DFT results

- LaSi2 (space group P6/mmm, #191): DFT-r2SCAN (remark: doubtful: differences from other cells or methods may come from unequal k-meshes, smearings or other settings; without LO-TO splitting) highest-frequency Γ mode without LO–TO splitting 380 cm⁻¹
- CaMg2Sb2 (space group P-3m1, #164), +1.2% isotropic strain within the (10-10) plane: DFT-PBEsol (remark: without LO-TO splitting) highest-frequency Γ mode without LO–TO splitting 240 cm⁻¹
- WSSe, sheet, uniaxially strained in-plane by +3%, normal to a shortest lattice vector, remaining dimensions unchanged: GFN1-xTB (tight binding) (remark: without LO-TO splitting) highest-frequency Γ mode without LO–TO splitting 404 cm⁻¹
- ordered Ba0.75Sr0.25Te (space group Pm-3m, #221): DFT-PBEsol (remark: without LO-TO splitting) highest-frequency Γ mode without LO–TO splitting 111 cm⁻¹
- ordered Hg0.5Cd0.5Se (space group P3m1, #156), in the HgMgSe2 lattice: DFT-PBEsol (remark: without LO-TO splitting) highest-frequency Γ mode without LO–TO splitting 194 cm⁻¹
- Li2CdPb (space group Fm-3m, #225), in the Li2MgPb lattice: DFT-r2SCAN (remark: without LO-TO splitting) highest-frequency Γ mode without LO–TO splitting 288 cm⁻¹
- TiMoN2 (space group P-3m1, #164): MACE-MPA-0 (machine-learned potential) (remark: without LO-TO splitting) highest-frequency Γ mode without LO–TO splitting 547 cm⁻¹
- Sn5Ge3Si4 (space group P3m1, #156): PET-OMat-S (machine-learned potential) (remark: without LO-TO splitting) highest-frequency Γ mode without LO–TO splitting 419 cm⁻¹
- Pb5Cl2Br8 (space group P4/n): PET-MAD-S 1.6 (machine-learned potential) (remark: without LO-TO splitting) highest-frequency Γ mode without LO–TO splitting 191 cm⁻¹
- C, sheet, -1% in-plane uniaxial strain perpendicular to the shortest lattice vector: GFN1-xTB (tight binding) (remark: doubtful: the k-mesh, or the interpolation on it, may be too coarse; without LO-TO splitting) highest-frequency Γ mode without LO–TO splitting 1547 cm⁻¹
- ordered ZnS0.5Se0.5 (space group P3m1, #156): DFT-PBEsol (remark: without LO-TO splitting) highest-frequency Γ mode without LO–TO splitting 331 cm⁻¹
- Ba2SrPBi (space group P4/mmm, #123): DFT (LDA) (remark: without LO-TO splitting) highest-frequency Γ mode without LO–TO splitting 243 cm⁻¹
- HfVTi2O8 (space group Pmm2): MACE-MPA-0+D3(BJ) (machine-learned potential) (remark: without LO-TO splitting) highest-frequency Γ mode without LO–TO splitting 703 cm⁻¹
- GeSi3O8 (space group C2/m): rigid-ion Morse (force field) (remark: without LO-TO splitting) highest-frequency Γ mode without LO–TO splitting 1021 cm⁻¹
- GaBP2 (space group P-4m2, #115): DFT-PBE (remark: without LO-TO splitting) highest-frequency Γ mode without LO–TO splitting 685 cm⁻¹
- lonsdaleite Ge, +2.4% axial strain along [11-20] at fixed cross-section: DFT-PBE (remark: without LO-TO splitting) highest-frequency Γ mode without LO–TO splitting 266 cm⁻¹ [experiment: unstrained Ge (4-layer polytype, P63/mmc): highest zone-centre phonon = 299 cm⁻¹ (powder, Raman)]
- RbO4Cl (space group F-43m, #216), in the CsO4Cl lattice: DFT-PBE (remark: without LO-TO splitting) highest-frequency Γ mode without LO–TO splitting 1008 cm⁻¹
- CrB4 (space group Immm, #71): PET-OMat-S (machine-learned potential) (remark: without LO-TO splitting) highest-frequency Γ mode without LO–TO splitting 910 cm⁻¹
- KLaHf2O6 (space group I-42m, #121), uniaxial strain ε = +3% along [001]: MACE-MPA-0+D3(BJ) (machine-learned potential) (remark: without LO-TO splitting) highest-frequency Γ mode without LO–TO splitting 753 cm⁻¹
- MoSe2, sheet: PET-OMAD-S (machine-learned potential) (remark: without LO-TO splitting) highest-frequency Γ mode without LO–TO splitting 357 cm⁻¹
- B1 CdTe: DFT-r2SCAN (remark: without LO-TO splitting) highest-frequency Γ mode without LO–TO splitting 71 cm⁻¹ [experiment: CdTe (F-43m): highest zone-centre phonon = 141 cm⁻¹ (Raman scattering)]
- alpha-CaF2: DFT-PBEsol (remark: without LO-TO splitting) highest-frequency Γ mode without LO–TO splitting 319 cm⁻¹ [experiment: highest zone-centre phonon = 320 cm⁻¹ (fluorite, Raman spectroscopy)]
- Cs3BrI2 (space group P4/mmm, #123), +0.5% isotropic strain within the (001) plane: DFT-PBEsol (remark: without LO-TO splitting) highest-frequency Γ mode without LO–TO splitting 87 cm⁻¹
- BaSrHfSnO6 (space group Pmmm, #47): SevenNet-0 (machine-learned potential) (remark: without LO-TO splitting) highest-frequency Γ mode without LO–TO splitting 741 cm⁻¹
- FeSn2 (space group P4/mmm, #123): MACE-MPA-0 (machine-learned potential) (remark: without LO-TO splitting) highest-frequency Γ mode without LO–TO splitting 175 cm⁻¹
- cubic K3Bi (space group Fm-3m, #225), +2% axial strain along [110] at fixed cross-section: SevenNet-l3i5+D3(BJ) (machine-learned potential) (remark: without LO-TO splitting) highest-frequency Γ mode without LO–TO splitting 116 cm⁻¹
- SnGe3Si2N8 (space group Pm): PET-OMat-S (machine-learned potential) (remark: without LO-TO splitting) highest-frequency Γ mode without LO–TO splitting 919 cm⁻¹
- GaS, sheet: DFT-PBEsol (remark: without LO-TO splitting) highest-frequency Γ mode without LO–TO splitting 371 cm⁻¹
- ordered Mg0.5Zn0.5Se (space group P3m1, #156), uniaxial strain ε = +0.75% along [11-20]: DFT-PBE (remark: without LO-TO splitting) highest-frequency Γ mode without LO–TO splitting 281 cm⁻¹
- half-Heusler YPtBi: DFT-PBE (remark: without LO-TO splitting) highest-frequency Γ mode without LO–TO splitting 154 cm⁻¹
- FeCl2 (space group R-3m, #166): rev-vdW-DF2 (remark: without LO-TO splitting) highest-frequency Γ mode without LO–TO splitting 274 cm⁻¹
- Cu2O (space group R-3m, #166): PET-OMAD-S (machine-learned potential) (remark: without LO-TO splitting) highest-frequency Γ mode without LO–TO splitting 705 cm⁻¹ [experiment: Cu2O (cuprite, Pn-3m): highest zone-centre phonon = 605 cm⁻¹ (single crystal, infrared reflectance with Kramers-Kronig transformation)]